Calculated properties

* TiSe₂, 2D sheet, 2L, parallel, top-layer Se over bottom-layer Ti: DFT-PBE theoretical electronic band gap 0.2 eV
* WSeTe, sheet: BLYP theoretical electronic band gap 1.5 eV
* HfSeTe, 2D sheet: PBE+rVV10L theoretical electronic band gap 0.0 eV
* rhombohedral YAlO₃ [#167]: PBE0@PBE theoretical electronic band gap 7.8 eV
* TiSi2C3 [P63mc]: GW (G0W0@PBE) theoretical electronic band gap 1.7 eV
* HfSe₂, 2D sheet, two monolayers stacked with a 180° twist, selenium over hollow sites: optB86b-vdW theoretical electronic band gap 0.5 eV
* trigonal ScAlB₂N₄ [#156], 1/1 superlattice: DFT-HSE06 theoretical electronic band gap 3.1 eV
* tetragonal ThNCl [#129]: DFT-HSE06 theoretical electronic band gap 3.7 eV; vs measured: band gap = 3.79 eV (UV-vis diffuse reflectance)